First-principles data

W3Mo5N8 [Cm], neutral N vacancy (site 5 of 6), 32-atom cell; r2SCAN; density of states N(E) averaged over approximately EF ± 0.4 eV: 0.375 states/eV per atom
ZrTaIr2Si2 (zirconium tantalum iridium silicide) [Pmn21, orthorhombic]; r2SCAN; density of states N(E) averaged over approximately EF ± 0.4 eV: 0.446 states/eV per atom
LuFeVO4 (lutetium iron vanadium oxide) [R3m, rhombohedral], neutral Vac(Fe) center, 28 atoms per supercell; PBE; average outward movement of the atoms coordinating the defect site: 0.228 Å; maximum host-atom displacement Δr_max: 0.253 Å
Ta2CAl [R-3m], (11-20) surface, 9.2 Å film; PBE; electron work function: 3.80 eV
MgSnO2 (magnesium tin oxide) [Pm, monoclinic], neutral V(Mg) center (site 1 of 3), 24 atoms per supercell; PBE0@PBE; calculated maximum gap around the Fermi energy: 2.317 eV; calculated E_LUMO − E_HOMO: 2.317 eV
As2Si3O9 [P63/m], sheet, 1 layer; PET-OMAD-S+D3(BJ) (machine-learned potential); cleaving energy: 0.62 J/m2
Br4Nb2S3Se [Cm, monoclinic], two-dimensional (2D) nanosheet, 1L; HSE06@PBE; E_vac − E_CBM: 3.61 eV
ZnSn2O5 (zinc tin oxide) [Cmcm, orthorhombic]; MACE-MPA-0+D3(BJ) (machine-learned potential); cell volume per atom: 13.3 Å³ per atom
Fe(001) [Fm-3m, cubic], film thickness 3.4 Å; PBE; density of states N(E) averaged over approximately EF ± 0.2 eV: 0.851 states/eV per atom; spin polarisation of the electronic states near the Fermi level: -38.10 %; largest local magnetic moment (spin contribution): 2.616 Bohr magnetons
rutile NiF2 [P42/mnm]; LDA+U; calculated maximum gap around the Fermi energy: 3.928 eV; calculated E_LUMO − E_HOMO: 3.928 eV; vs lab value: band gap = 9.0 eV
ordered Al0.5Ga0.5N(11-20) [P3m1, trigonal], film thickness 6.3 Å; PBEsol; E_vac − E_CBM: 3.65 eV
S2Se2TaW [P3m1, trigonal]; r2SCAN+rVV10; density of states N(E) averaged over approximately EF ± 0.4 eV: 0.350 states/eV per atom
AsHg2I [R3m, rhombohedral]; PET-MAD-S 1.6 (machine-learned potential); softest optical mode frequency at q = 0 (negative if unstable): 14.14 cm^-1
Li5In4 intermetallic [P-3m1, trigonal], (0001) face, film thickness 8.8 Å; PET-OMat-S (machine-learned potential); surface energy σ: 0.48 J/m2
ordered Zr0.5Ti0.5SeTe, two-dimensional (2D) nanosheet; PBE; calculated E_LUMO − E_HOMO: 0.000 eV
ordered Ga0.25Al0.75N [P3m1, trigonal]; PET-OMAD-S (machine-learned potential); cell volume per atom: 10.7 Å³ per atom
ordered Cd0.5Mg0.5Al2O4 [F-43m, cubic]; LDA; electron band mass: 0.36 m_e
Al4SbAs2P [P-42m]; PBEsol (remark: doubtful: it includes the strain energy of another functional's geometry); E_f: -0.35 eV per atom
AlN (aluminum nitride), neutral V(N) center, 36-atom supercell at +1% (0001) epitaxial strain; HSE06+D3(BJ)-ATM (remark: doubtful); total spin magnetic moment of the cell: 0.250 Bohr magnetons; largest local magnetic moment (spin contribution): 0.006 Bohr magnetons
AsP, slab cut parallel to the (11-20) plane, slab thickness of about 9 Å; revPBE; E_vac − E_CBM: 4.64 eV
Co3NiSi8 (cobalt nickel silicide) [Cmmm, orthorhombic], neutral Ni(Si) center (next to 2 Co and 2 Ni), 24 atoms per supercell; r2SCAN; density of states N(E) averaged over approximately EF ± 0.4 eV: 0.390 states/eV per atom
ordered In0.4Al0.6As [Cm, monoclinic]; PBE0@PBE; calculated maximum gap around the Fermi energy: 1.934 eV; calculated E_LUMO − E_HOMO: 1.934 eV
ordered In0.5Ga0.5AlO3 [R3, rhombohedral]; GW (G0W0@PBE); calculated bandgap energy: 5.16 eV
ordered Sc0.25Al0.75N [Pm-3m, cubic]; PBEsol; B0: 242 GPa
MoNbSSe3 [P3m1, trigonal], As(S) center (next to 3 Nb), sublattice concentration 1/6; PET-MAD-S 1.6 (machine-learned potential) (remark: doubtful: it includes the strain energy of another functional's geometry); energy of substitution: 1.90 eV
GeHfO4 [P63mc, hexagonal], Bi(Ge) center, sublattice concentration 1/6; PBE; total spin magnetic moment of the cell: 1.001 Bohr magnetons; largest local magnetic moment (spin contribution): 0.202 Bohr magnetons
Pb3SnS4 [P4/mmm]; SCAN; calculated E_LUMO − E_HOMO: 0.056 eV
Pt2Se3Te [P3m1], I substituting for Se (site 2 of 3), 16.7% I; r2SCAN+D3(BJ) (remark: doubtful); mean distance between the dopant and its 3 nearest neighbours: 2.791 Å; change in cell volume per atom: 4.561 %
Hf3SiO8 [Cmmm], (010) surface, 9.9 Å film; PBEsol; surface energy σ: 1.13 J/m2
NiO (nickel oxide) [R-3m, rhombohedral]; RPBE; calculated maximum gap around the Fermi energy: 1.039 eV; calculated E_LUMO − E_HOMO: 1.039 eV; vs lab value: band gap = 3.5 eV (4 K, optical reflectivity)
CaCuF4 (calcium copper fluoride) [I4/mcm, tetragonal], neutral H(i) center, 24 atoms per supercell; r2SCAN; total spin magnetic moment of the cell: 3 Bohr magnetons; largest local magnetic moment (spin contribution): 0.700 Bohr magnetons
FeRu [Fd-3m], (001) surface, 5.5 Å film; optB88-vdW (remark: not the ground state); magnetic moment: 1.33 μB/atom